As measured, unstrained TiO2 (phase not stated) has a refractive index of 2.71. As measured, unstrained TiO2 (rutile, P42/mnm) has an electronic permittivity of 7.33 (low temperature). Within r2SCAN, TiO2-II (Pbcn) (+2.4% uniaxial strain along [010], other dimensions held) is found to have a lowest optical phonon at the zone centre (negative if imaginary) of 133.7 cm⁻¹, a mean electronic relative permittivity of 6.632 and a long-wavelength refractive index (mean over directions) of 2.575.
Cu3Au-type CdPt3 was studied in HISS+SOC, where its lowest optical phonon at the zone centre (negative if imaginary) equals 119.7 cm⁻¹.
CdHg3SeTe3 (No. 25) was studied in Stillinger-Weber (force field), where its lowest optical phonon at the zone centre (negative if imaginary) equals 40.77 cm⁻¹.
Sn2Ge3S2Te3 (Cm) was studied in PBEsol, where its lowest optical phonon at the zone centre (negative if imaginary) equals 34.96 cm⁻¹.
SnAu4Sb (No. 12) was studied in r2SCAN, where its lowest optical phonon at the zone centre (negative if imaginary) equals 14.22 cm⁻¹.
Within PET-MAD-S 1.6 (machine-learned potential), Al2RuTi (No. 216) is found to have a lowest optical phonon at the zone centre (negative if imaginary) of 173.8 cm⁻¹.
Within PBEsol, AlB2P2Sb (No. 156) is found to have a lowest optical phonon at the zone centre (negative if imaginary) of 92.98 cm⁻¹.
Within HSE06, AgYTe2 (No. 164) is found to have a lowest optical phonon at the zone centre (negative if imaginary) of 42.88 cm⁻¹.
Within PBEsol, HfTiVN3 (P3m1) (+1.6% biaxial strain in the (0001) plane, other dimensions held) is found to have a lowest optical phonon at the zone centre (negative if imaginary) of 130.9 cm⁻¹.
Ga2ZrGe (No. 123) was studied in LDA, where its lowest optical phonon at the zone centre (negative if imaginary) equals 34.98 cm⁻¹.
Within PBEsol, Cd2GeSe4 (I-42m) is found to have a lowest optical phonon at the zone centre (negative if imaginary) of 51.83 cm⁻¹.
Within PBEsol, IrAgS2 (No. 160) is found to have a lowest optical phonon at the zone centre (negative if imaginary) of 21.94 cm⁻¹.
Within SevenNet-l3i5 (machine-learned potential), kesterite-type SnZnCu2S4 (+1% uniaxial strain parallel to [001]) is found to have a lowest optical phonon at the zone centre (negative if imaginary) of 69.75 cm⁻¹.
Within vdW-DF-cx, Ag3Hg2 (No. 12) is found to have a lowest optical phonon at the zone centre (negative if imaginary) of 79.40 cm⁻¹.
SnAg2MgS4 (No. 111) was studied in PBEsol, where its lowest optical phonon at the zone centre (negative if imaginary) equals 18.40 cm⁻¹.
BAl3P3Sb (P3m1) was studied in r2SCAN, where its lowest optical phonon at the zone centre (negative if imaginary) equals 57.19 cm⁻¹.
RhPd2Sn (P4/mmm) (on the lattice of RhNi2Sn) was studied in r2SCAN, where its lowest optical phonon at the zone centre (negative if imaginary) equals 165.4 cm⁻¹.
ZnCo2Ge2 (No. 164) (at the lattice parameters of Co2SiGe2) was studied in HISS, where its lowest optical phonon at the zone centre (negative if imaginary) equals 160.1 cm⁻¹.
Al3InP3As (No. 156) was studied in GFN1-xTB (tight binding), where its lowest optical phonon at the zone centre (negative if imaginary) equals 40.82 cm⁻¹.
CdBe2STe2 (C222) was studied in PBEsol, where its lowest optical phonon at the zone centre (negative if imaginary) equals 26.36 cm⁻¹.
Within MACE-MPA-0 (machine-learned potential), HfMg4Ge3O12 (No. 2) is found to have a lowest optical phonon at the zone centre (negative if imaginary) of -66.63 cm⁻¹.
Within SevenNet-0 (machine-learned potential), ordered Zn0.25Hg0.75Te (No. 160) is found to have a lowest optical phonon at the zone centre (negative if imaginary) of 17.46 cm⁻¹.
In3SbTe2 (Immm) (at 1 GPa) was studied in PBEsol, where its lowest optical phonon at the zone centre (negative if imaginary) equals 42.51 cm⁻¹.
Within rev-vdW-DF2, antiperovskite SnCa3O (No. 221) (+1.5% (111) biaxial strain) is found to have a lowest optical phonon at the zone centre (negative if imaginary) of 103.8 cm⁻¹.
BiCu2LiS4 (No. 121) (+1.5% (001) biaxial strain) was studied in HSE06, where its lowest optical phonon at the zone centre (negative if imaginary) equals 69.28 cm⁻¹.
In the lab, Co2LaB2 (I4/mmm) shows a resistivity of 70 μΩ cm (polycrystal, 300 K, DC four-probe). Within PBEsol, Co2LaB2 (No. 139) is found to have a lowest optical phonon at the zone centre (negative if imaginary) of 126.3 cm⁻¹, a resistivity from phonons at 300 K (in the basal plane) of 24.92 μΩ cm, a resistivity from phonons at 300 K (along c) of 15.23 μΩ cm, an electron-phonon coupling constant λ of 0.322 and an electrons' mean free path at 300 K of 7.257 nm.
Within MACE-MPA-0 (machine-learned potential), Sr2As2O2S3 (C2/m) is found to have a lowest optical phonon at the zone centre (negative if imaginary) of -153.5 cm⁻¹.
Within r2SCAN, ordered MgAs0.5P3.5 (No. 1) ((001) in-plane biaxial strain of +2%, no out-of-plane cell relaxation) is found to have a lowest optical phonon at the zone centre (negative if imaginary) of 92.92 cm⁻¹.
Within r2SCAN, In3BN3P (No. 156) (+2% (11-20) biaxial strain) is found to have a lowest optical phonon at the zone centre (negative if imaginary) of 60.88 cm⁻¹.
Zn2Ni3CdMg2 (No. 71) was studied in SevenNet-0 (machine-learned potential), where its lowest optical phonon at the zone centre (negative if imaginary) equals 64.72 cm⁻¹.
Within MACE-MPA-0 (machine-learned potential), GaCoPdTi (No. 216) is found to have a lowest optical phonon at the zone centre (negative if imaginary) of 134.8 cm⁻¹.
Within PBEsol, Al2ZnS4 (No. 111) is found to have a lowest optical phonon at the zone centre (negative if imaginary) of 114.0 cm⁻¹.